- tetragonal ordered Sc0.2In0.8N (I4/m): PBEsol θ_D from elastic constants 524.5 K
- hexagonal CN4Zr5 (P-6m2): PBEsol ρ(300 K) 62.6 μΩ·cm
- β-N4Si3, under uniaxial strain of +2% in the [0001] direction, other dimensions fixed: PBEsol calculated bandgap 3.79 eV [measured: unstrained N4Si3 (amorphous): band gap = 5.0 eV (298 K)]
- triclinic AgCuGeS2Te (P1): PBE0-1/3+SOC V/N 23.2 Å³/atom
- tetragonal IrRuSi2Y (I-4m2): PBEsol+DMFT largest long-lived d-shell local moment in the paramagnetic state 0.054 μB, largest instantaneous d-electron local moment 1.410 μB, m*/m_band 1.036
- trigonal Ac2O3 (P-3m1), at 12 GPa: PET-OMat-S+D3(BJ) (machine-learned potential) V/N 15.8 Å³/atom [measured: Ac2O3 (P-3m1) at ambient pressure: volume = 18.16 Å³/atom (diffraction)]
- rhombohedral Cd4HgSe2Te3 (R3m): Stillinger-Weber (force field) V/N 31.3 Å³/atom
- trigonal KP2RbZn2 (P-3m1): LDA calculated bandgap 0.88 eV
- RbMgTlF4 (I4mm): SevenNet-l3i5 (machine-learned potential) elastic stiffness constant C44 9.45 GPa, Poisson's ratio (Hill) 0.285, longitudinal sound speed in the polycrystalline material 3.155 km s⁻¹, transverse acoustic velocity v_T in polycrystalline form 1.729 km s⁻¹, θ_D from elastic constants 222.2 K
- Co2AlSi3 (Pn-3m): r2SCAN V/N 13.0 Å³/atom
- monoclinic CdHgMgO4Zn (Cm): r2SCAN Γ-point frequency of the computational cell's topmost phonon branch 543.9 1/cm, mixing energy relative to MgCd2ZnO4 and MgHg2ZnO4 in the Cm structure -0.892 meV per atom
- tetragonal N3Ti2Y (I4/mmm): LDA V/N 10.8 Å³/atom
- Rb2NaAgTiSe4 (C222): optB88-vdW E_f -1.13 eV per atom
- W3Te4S2 (P1): MACE-MPA-0 (machine-learned potential) (remark: doubtful: it includes the strain energy of another functional's geometry) E_f -0.28 eV per atom
- tetragonal GaSb (P42/mnm): SCAN0 calculated smallest valence-to-conduction band gap at the same k-point 1.324 eV [measured: GaSb (zincblende, F-43m): band gap = 0.7 eV (300 K)]
- tetragonal AgLaSb2 (P4/nmm): PET-MAD-S 1.6 (machine-learned potential) (remark: without LO-TO splitting) top zone-centre optical mode 136 1/cm [measured: highest zone-centre phonon = 151 cm⁻¹ (single crystal, 295 K, Raman)]
- cubic ordered AlSb0.75P0.25 (P-43m): r2SCAN Γ-point frequency of the computational cell's topmost phonon branch 363.4 1/cm
- MgSiO3 (R32): LDA E_f -3.09 eV per atom [measured: MgSiO3 (enstatite (orthorhombic), Pbca): formation enthalpy = -1546.8 kJ/mol (298.15 K)]
- rhombohedral ordered SnS0.8Se0.2 (R-3m): PET-OMAD-S (machine-learned potential) bulk modulus K 59 GPa
- Sc5GaN6 (P2/m): r2SCAN calculated smallest valence-to-conduction band gap at the same k-point 0.708 eV
- hexagonal GaKO2 (P63/mmc): SCAN+rVV10 E_f -1.99 eV per atom
- tetragonal CdPb4S3Se2 (I4mm): HSE06 calculated smallest valence-to-conduction band gap at the same k-point 1.067 eV, orientationally averaged effective hole mass (harmonic average) 0.232 m_0
- monoclinic Br6Ca2Cd (C2/m): HSE06+D3(BJ) bulk modulus K 20 GPa
- rhombohedral Br2IRb (R-3m): PBEsol elastic stiffness constant C44 0.03 GPa
- monoclinic FeNi10Pt (C2/m): optB86b-vdW total magnetic moment per atom 0.77 Bohr magnetons per atom
- rhombohedral Cd2SSe3Sn2 (R3m): r2SCAN V/N 24.4 Å³/atom
- K4InI3Br2 (C2/m), +1% uniaxial strain along [010]: r2SCAN (remark: without LO-TO splitting) top zone-centre optical mode 124 1/cm
- cubic InIr2Ti (Fm-3m): r2SCAN calculated bandgap 0.00 eV
- monoclinic CaK2STe2Zn (Cm): HSE06 calculated smallest valence-to-conduction band gap at the same k-point 2.942 eV
- PtNiSi (P42/mmc): GAM min. optical phonon freq. at Γ (imag. as negative) 123.2 1/cm
- cubic Ag3Mg4PtSb4 (P-43m): HSE06 (remark: doubtful: it includes the strain energy of another functional's geometry) E_f -0.43 eV per atom
- tetragonal NiPt2Ru3 (P4/mmm): mBEEF D(E) averaged from about 0.2 eV below to about 0.2 eV above E_F 1.096 states/eV per atom